DFT results

NbTi₂CN₂ (P3m1), B at the C position, 1 in 4 | PBE | cell parameter a 3.074 Å | cell parameter along the c axis 7.529 Å | avg. dopant–NN distance (6 neighbors) 2.195 Å | volumetric strain based on volume per atom 0.837 %
Nb₂CN (Amm2) | PBE | mean atomic volume 11.2 Å3/atom
PdFeMnSi, thin (110)-oriented layer, about 8 Å thick | PBEsol | cell parameter a 4.108 Å | unit-cell edge length b 5.809 Å | avg. NN distance rNN 2.427 Å | z_max − z_min of the atomic positions 6.451 Å
CdZn2Se3 (P3m1), (11-20) surface, 6.1 Å film | HSE06@PBE | electron affinity χ 3.48 eV
Zn₄Cd₃MgO₈ (P3m1) | PBEsol | computed band gap 0.39 eV
β-AlGaO₃, (0 0 1) face, 22.4 Å film | PBE | computed direct band gap 1.660 eV; vs lab value: AlGaO3 (alloy, R-3c): band gap = 6.45 eV (film, XPS energy-loss onset)
K₄SeTe (R3̄m), (112̄0) face, 5.6 Å film | PBEsol | avg. NN distance rNN 3.213 Å | distance between the top and bottom atomic planes of the slab 2.991 Å | shortest interatomic contact 3.176 Å
Pt₂GeSi (Pmma), (1 0 0) face, 9.9 Å film | PBE | γ_surf 0.53 J/m2
InAlGa₂Y₂N₆ (P1), neutral N vacancy (site 6 of 6), 36-atom cell | PBE | net magnetic moment of the simulation cell (spin only) 1 μ_B | maximum spin magnetic moment on a single atom 0.077 μ_B
AlGaAsSb (P3m1), (112̄0) face, 8.4 Å film | PBE | avg. NN distance rNN 2.514 Å | distance between the top and bottom atomic planes of the slab 7.199 Å | shortest interatomic contact 2.443 Å
In5NAs4 (R3m), (11-20) surface, 4.2 Å film | LDA (remark: doubtful: it includes the strain energy of another functional's geometry) | γ_surf 0.43 J/m2
In4Te3S, sheet | PBE | mixing enthalpy ΔH_mix with respect to InTe and InS in the same 2D structure 19.15 meV per atom
PdPtSi₂ (P2₁/m), In at the Si position (site 1 of 2), under -3% of biaxial strain in the (010) plane (on the ordered crystal's own axes), 1 in 16 | optB88-vdW (remark: doubtful: it includes the strain energy of another functional's geometry) | substitutional energy 0.48 eV
Ga₃Pt₂ (P3̄m1), Cd at the Ga position (6-fold site), 3.7% Cd | PBEsol | mean density of states in a window of roughly ±0.4 eV centred on EF 0.235 states/eV per atom
WMo3S6Se2 (Cm), neutral S vacancy (site 2 of 6), 24-atom cell, from the pure elements | PBE+D3(BJ) | defect formation energy 3.53 eV
ZnNiCaP₂ (I4̄m2), Pt at the Ni position, 1 in 5 | PBEsol | mean density of states in a window of roughly ±0.4 eV centred on EF 0.388 states/eV per atom